Simulation summary

SevenNet-0 (machine-learned potential) predicts that a neutral Ru vacancy in TiRuO4 (P-421m) (24-atom cell, from the pure elements) has a formation energy of 3.5 eV.
GGA-PBE predicts that the neutral selenium vacancy (V_Se) in zinc monoselenide (I4̄m2, no. 119) (under -1% of biaxial strain in the (001) plane, 32-atom cell, Se-rich) has a formation energy of 3.4 eV.
GGA-PBE predicts that the PdAu₂(001) surface (Cmcm, no. 63) (8.2 Å film) has a surface energy of 1.2 J/m2.
HSE gives the neutral gallium vacancy (V_Ga) (site 3 of 3) in InGaN₂ (P3m1, no. 156) (36-atom cell) a computed widest gap near the Fermi level of 0.347 eV, a computed gap between filled and empty levels of 0.347 eV, a net spin moment of the cell of 3 μB and a largest spin moment on one atom of 0.531 μB. Measurements on In0.5Ga0.5N (alloy, wurtzite, P63mc) find a band gap of 1.75 eV (film, 295 K, optical absorption).
r²SCAN gives the (001) surface of diamond cubic Si (Fd-3m) (12.2 Å film, hydrogen-capped) an electron affinity of 3.8 eV.
GGA-PBEsol predicts that CoNi3O6 (R3) has a net magnetic moment of 0.3 μB/atom.
GGA-PBEsol gives the neutral sulfur vacancy (V_S) (site 2 of 5) in Cd₆S₅Se (P3m1, no. 156) (36-atom cell) a computed widest gap near the Fermi level of 0.925 eV and a computed gap between filled and empty levels of 0.925 eV.
MACE-MPA-0 (machine-learned potential) gives K4Na4O2ICl3 (Amm2) (remark: doubtful: the cell and its end members may not have kept one structure) an energy of mixing from K2Na2OI2 and K2Na2OCl2 in the I4/mmm structure of 7.857 meV/atom.
HSE06@PBE gives the HfPtSi(110) surface (F4̄3m, no. 216) (10.8 Å film) (remark: doubtful: the step to a band edge, which was taken from another method's bands, may not hold here) an ionization energy of 4.2 eV.
GGA-PBEsol predicts that a (010) film of Fe2Co (about 8 Å thick ({110} on the underlying cubic axes), with Mn for the outermost Fe) has a density of states within about 0.2 eV of the Fermi level of 1.327 states/eV per atom, a spin polarisation near the Fermi level of -5.94 % and a largest spin moment on one atom of 2.719 μB.
r²SCAN predicts that chlorine at a substitutional site (Cl_Se) in elemental selenium (P3₁21, no. 152) (under -0.8% of biaxial strain in the (0001) plane, 1 in 27) (remark: doubtful) has a net spin moment of the cell of 0.193 μB and a largest spin moment on one atom of 0.038 μB.
DFT-LDA gives the dirhodium trioxide(0001) surface (R3̄c, no. 167) (9.3 Å film) an electron affinity of 4.8 eV.
DFT-LDA gives a film, in (110) orientation, of boron nitride (about 9 Å thick, with Al for the outermost B) an electron affinity of 2.9 eV.
DFT-LDA predicts that the InGaSb₂(112̄0) surface (P3m1, no. 156) (8.9 Å film) has an electron affinity of 4.0 eV.
r²SCAN predicts that the GeSi₂C₂Sn(100) surface (I4̄m2, no. 119) (3.5 Å film) has a computed smallest direct gap of 0.481 eV.
PET-OMat-S (machine-learned potential) predicts that Ag2As2S3Te3 (Cm) has a volume of 30 Å³/atom.
HSE06@PBE predicts that the B₂NP(112̄0) surface (R3m, no. 160) (8.7 Å film) has a computed band gap of 1.1 eV.
HSE06+D3(BJ)-ATM gives a neutral Ti-on-Zr antisite in ZrTiN2O (Cc) (30-atom cell) a computed widest gap near the Fermi level of 2.751 eV and a computed gap between filled and empty levels of 2.751 eV.
MACE-MPA-0 (machine-learned potential) predicts that the tellurium(111) surface (Pm3̄m, no. 221) (10.9 Å film) has a surface energy of 0.3 J/m2.
EAM (force field) predicts that cobalt monoaluminide (R3̄m, no. 166) has a volume of 11 Å³/atom.
rSCAN gives NbMoGe₄ (Pmc2₁, no. 26) a density of states within about 0.4 eV of the Fermi level of 0.352 states/eV per atom.
GGA-PBE gives Sb substituting for Ge in GeSi2N4 (Cc) (1 in 4) a net spin moment of the cell of 0.926 μB and a largest spin moment on one atom of 0.177 μB.
MS2 gives a neutral tantalum-on-niobium antisite (Ta_Nb) (site 2 of 2) in TaNb₃N₄ (P6̄m2, no. 187) (32-atom cell) a density of states within about 0.4 eV of the Fermi level of 0.178 states/eV per atom.
GGA-PBEsol predicts that Ge₃Si₂ (P1, no. 1) has a lattice constant a of 3.944 Å, a lattice constant b of 5.579 Å and a lattice constant c of 10.44 Å.
GGA-PBE predicts that the TiVGeSi₃(100) surface (C2, no. 5) (4.2 Å film) has a surface energy of 1.5 J/m2.
GGA-PBEsol gives half-Heusler LuNiSb (F-43m) a lattice constant a of 6.184 Å, a density of 9.983 g/cm³, a mean distance to the nearest neighbour of 2.678 Å and a shortest distance between two atoms of 2.678 Å. Measurements on LuNiSb (F-43m) find a = 6.219 Å (diffraction).
GGA-PBEsol gives Ag (C2/m) a density of states within about 0.4 eV of the Fermi level of 0.266 states/eV per atom.
GGA-PBEsol predicts that the WC-type niobium(III) nitride(112̄0) surface (P6̄m2, no. 187) (7.4 Å film) (remark: doubtful: it includes the strain energy of another functional's geometry) has a surface energy of 3.2 J/m2.
GGA-PBE gives NiIr3 (Pm-3m) a density of states within about 0.4 eV of the Fermi level of 1.489 states/eV per atom, a spin polarisation near the Fermi level of -2.54 %, a largest spin moment on one atom of 0.537 μB and an energy of mixing from Ir and Ni in the Fm-3m structure of 95.23 meV/atom.
GGA-PBEsol gives the 2H-germanium carbide(101̄0) surface (14.0 Å film, hydrogen-capped) a computed smallest direct gap of 2.437 eV.
GGA-PBE predicts that AuFeSe₂ (R3m, no. 160) has a net magnetic moment of 1.0 μB/atom.
GGA-PBEsol gives the Cd₂ZnSeTe₂(010) surface (Imm2, no. 44) (4.4 Å film) an ionization energy of 5.2 eV.